Simulation summary

| compound | space group | case | expt. | functional | remark | result |
|---|---|---|---|---|---|---|
| GaGdO₃ | Cmcm | - | - | SevenNet-0 (machine-learned potential) | - | volume 11.4 Å³/atom |
| La₅As₄Sb | I4/mmm | +1.5% biaxial strain in the (001) plane | - | PET-OMat-S (machine-learned potential) | - | volume 31.6 Å³/atom |
| TiSSe | I212121 | -1% uniaxial strain along [010] | - | r²SCAN | - | mean electron mass 1.20 m_e |
| HfSn₂Se₆ | R-3 | +1% biaxial strain in the (0001) plane | - | HSE06+D3 | - | calculated band gap 0.90 eV |
| InGaAlTe₃ | Cm | - | - | rev-vdW-DF2 | - | hole mass (harmonic mean over directions) 0.574 m_e |
| CsGdS₂ | R-3m | - | a = 4.117, c = 24.041 Å (293 K, diffraction) | GGA-PBEsol | - | density 5.146 g/cm³; mean distance to the nearest neighbour 2.938 Å; lattice constant a 4.081 Å; lattice constant c 23.77 Å; mean distance from the Gd site to its 6 nearest neighbours 2.772 Å |
| C₂₀H₁₄N₄ | P-1 | at 3 GPa | - | r2SCAN+D3(BJ)-ATM | - | mean electron mass 1.68 m_e |
| MnGa₂BiO₈ | Cmmm | - | - | GGA-PBEsol | - | longitudinal speed of sound in a polycrystal 6.563 km/s; transverse speed of sound in a polycrystal 3.439 km/s; elastic Debye temperature 520.9 K |
| Mg₃La₄Ge | P4/mmm | +0.5% biaxial strain in the (110) plane | - | r²SCAN | - | density of states within about 0.2 eV of the Fermi level 0.943 states/eV per atom; energy relative to the unstrained cell 0.359 meV/atom; mean in-plane stress, positive in tension 0.415 GPa |
| Os₂CoGe | F-43m | - | - | SevenNet-0 (machine-learned potential) | - | volume 13.6 Å³/atom |
| Ba₄SiGe₃ | Cm | - | - | r²SCAN | - | density of states within about 0.2 eV of the Fermi level 0.283 states/eV per atom; shear modulus (Hill average) 20.28 GPa; Young's modulus (Hill average) 50.54 GPa; Poisson's ratio (Hill average) 0.246; longitudinal speed of sound in a polycrystal 3.455 km/s; transverse speed of sound in a polycrystal 2.005 km/s |
| Cd₂SSe | - | two-dimensional (2D) nanosheet | - | HSE06@PBE | - | calculated smallest direct gap 2.658 eV |
| CsZrI₃ | P6₃/mmc | - | - | DFT-LDA | doubtful: it includes the strain energy of another functional's geometry | energy of formation -1.59 eV/atom |
| Mn₅Si₂Al | I4/mmm | - | - | MACE-MPA-0 (machine-learned potential) | - | shear modulus (Hill average) 74.34 GPa; Young's modulus (Hill average) 189.9 GPa; elastic constant C11 267.8 GPa; elastic constant C12 42.72 GPa; elastic constant C13 114.3 GPa; elastic constant C33 203.0 GPa |
| Sr₄TaSbN₂O₆ | Amm2 | - | - | HSE | - | calculated band gap 4.04 eV |
| Au3Sn | Pmmn | - | - | MACE-MPA-0 (machine-learned potential) | - | shear modulus (Hill average) 7.47 GPa; Young's modulus (Hill average) 21.82 GPa; Poisson's ratio (Hill average) 0.461; longitudinal speed of sound in a polycrystal 2.628 km/s; transverse speed of sound in a polycrystal 0.707 km/s; elastic Debye temperature 88.90 K |
| VSTe | I212121 | on the lattice of SnSTe | - | AM05 | - | density of states within about 0.2 eV of the Fermi level 0.845 states/eV per atom; spin polarisation near the Fermi level 99.99 %; largest spin moment on one atom 1.235 μB |
| Mg2MnWO6 | P21/c | - | - | PBEsol+DMFT | - | largest lasting moment of a d shell in the paramagnet 4.727 μB; largest instantaneous moment of a d shell 4.757 μB |
| NbRu₅Al₄ | P4/mmm | at 1.5 GPa | - | r²SCAN | - | density of states within about 0.2 eV of the Fermi level 0.578 states/eV per atom |
| SnSi2 | P3m1 | - | - | GGA-PBEsol | - | lattice constant a 4.105 Å; lattice constant c 20.14 Å; density 3.952 g/cm³; mean distance to the nearest neighbour 2.440 Å |
| FePtPdCo | I-4m2 | - | - | EAM (force field) | - | bulk modulus 211 GPa |
| ErZn5 | P6/mmm | - | - | GGA-PBEsol | - | density of states within about 0.2 eV of the Fermi level 1.355 states/eV per atom; spin polarisation near the Fermi level -76.61 %; largest spin moment on one atom 2.473 μB |
| anatase titanium dioxide | - | -3% biaxial strain in the (001) plane, other dimensions held | unstrained TiO2 (anatase, I41/amd): highest zone-centre phonon 639 cm⁻¹ (powder, Raman) | GGA-PBEsol | without LO-TO splitting | top optical phonon 722 cm-1 |
| CoPt2Cu3 | Pmmm | - | - | WC | doubtful: it includes the strain energy of another functional's geometry | energy of formation -0.06 eV/atom |
| Zr5Si4 | R-3m | +0.75% biaxial strain in the (0001) plane | unstrained Zr5Si4 (P41212): density 5.682 g/cm³ (X-ray) | r²SCAN | - | lattice constant a 3.991 Å; lattice constant c 39.89 Å; density 5.147 g/cm³; mean distance to the nearest neighbour 2.664 Å; shortest distance from Si to its first shell of neighbours 2.610 Å; longest distance from Si to its first shell of neighbours 2.763 Å |
| ScFeO₃ | R-3c | - | - | MACE-MPA-0 (machine-learned potential) | - | volume 11.1 Å³/atom |
| KHg2Cl5 | Immm | - | - | HSE | - | mean electron mass 0.33 m_e |
| K₅BiO₅ | C2/m | - | - | DD-r2SCANH | - | calculated band gap 3.16 eV |
| Pd₅In | C2/m | - | - | HSE | - | energy of formation -0.46 eV/atom |
| Ti₄NiRh | P4/mmm | -1% biaxial strain in the (001) plane | - | WC | doubtful: the average over energy may be far from the value at the Fermi level itself, and can even change the other way | density of states within about 0.2 eV of the Fermi level 0.703 states/eV per atom |
| Ti₂Cu₃ | I4/mmm | +2.25% shear strain between [001] and [100] | - | r²SCAN | - | density of states within about 0.2 eV of the Fermi level 0.537 states/eV per atom; spin polarisation near the Fermi level -18.11 %; largest spin moment on one atom 0.515 μB |
| Al₂STe₂ | Imm2 | - | - | DD-r2SCANH | - | calculated smallest direct gap 3.769 eV |